Task: estimate the DFT-PBEsol result for a two-dimensional structure of Ge<sub>4</sub>NH<sub>4</sub>I.
Answer: out-of-plane distance between the outermost atoms 4.419 Å, cell parameter a 4.734 Å, unit cell dimension b 6.791 Å and average first-shell bond length around the I site 2.596 Å

Task: estimate the rev-vdW-DF2 result for Sr2AlBiO6 in Fm-3m (at 3 GPa).
Answer: calculated band gap 0.65 eV

Q: What does rev-vdW-DF2 give for NbCl<sub>2</sub>I<sub>2</sub> in #71?
A: The ΔH<sub>f</sub> is -1.18 eV/atom.

Task: estimate the PET-OMAD-S (machine-learned potential) result for the tantalum nitride TaN in #194 (lattice parameters set to ZrN values) (remark: without LO-TO splitting).
Answer: highest phonon wavenumber at q = 0 (without LO–TO splitting) 585 cm-1

Task: estimate the DFT-r2SCAN result for the hafnium zirconium nitride HfZr<sub>2</sub>N<sub>3</sub> in #10.
Answer: mean density of states in a window of roughly ±0.4 eV centred on E<sub>F</sub> 0.307 states/eV per atom

Q: What does DFT-HSE06 give for ordered Ca<sub>0.5</sub>Sr<sub>0.5</sub>TiO<sub>3</sub> in #38?
A: The calculated band gap is 3.63 eV.

Task: estimate the DFT-PBE result for SbAlN2 in Pmc21.
Answer: cell volume per atom 17.6 Å3/atom

Task: estimate the DFT-PBE result for a two-dimensional structure of ReMoS<sub>2</sub>Se<sub>2</sub> (under an in-plane biaxial strain of -0.8%).
Answer: average nearest-neighbour interatomic distance 2.436 Å, out-of-plane distance between the outermost atoms 3.498 Å, smallest first-neighbour distance of molybdenum 2.404 Å and maximum first-shell bond length around molybdenum 2.594 Å

Task: estimate the DFT (LDA) result for ordered Hf<sub>0.5</sub>Zr<sub>0.5</sub>SSe in #6 (+2.4% uniaxial strain parallel to [010]).
Answer: softest optical mode frequency at q = 0 (negative if unstable) 67.16 cm-1

Q: What does PBE+D3(BJ) give for tetragonal InLiO<sub>2</sub>?
A: The calculated E<sub>g</sub>^dir is 2.368 eV.

Q: What does DFT (LDA) give for ordered Ga<sub>0.2</sub>Al<sub>0.8</sub>As in #44 (+1% [001] uniaxial strain, lateral dimensions fixed) (remark: without LO-TO splitting)?
A: The highest phonon wavenumber at q = 0 (without LO–TO splitting) is 363 cm-1.

Q: What does DFT (LDA) give for TiInN2 in P4/mmm?
A: The ΔH<sub>f</sub> is -0.77 eV/atom.

Task: estimate the PET-OMat-S (machine-learned potential) result for the cadmium gallium sulfide CdGa<sub>2</sub>S<sub>4</sub> in #227.
Answer: ΔH<sub>f</sub> -0.57 eV/atom

Q: What does DFT-PBEsol give for ordered Nb<sub>0.5</sub>Ta<sub>0.5</sub>Si<sub>2</sub> in #22?
A: The ΔH<sub>f</sub> is -0.59 eV/atom.

Q: What does SCAN give for the cobalt nickel silicide Co<sub>3</sub>NiSi<sub>8</sub> in #221 (+2% uniaxial strain parallel to [110])?
A: The mean density of states in a window of roughly ±0.4 eV centred on E<sub>F</sub> is 0.280 states/eV per atom.

Q: What does DFT-PBE give for cubic CsPbF3 in Pm-3m?
A: The cell parameter a is 4.899 Å, the volumetric mass density is 5.607 g/cm3, the average nearest-neighbour interatomic distance is 2.653 Å and the minimum nearest-neighbour distance for Pb is 2.450 Å.
Experiment gives it a = 4.803 Å (298 K, neutron powder diffraction) and a density of 6 g/cm³.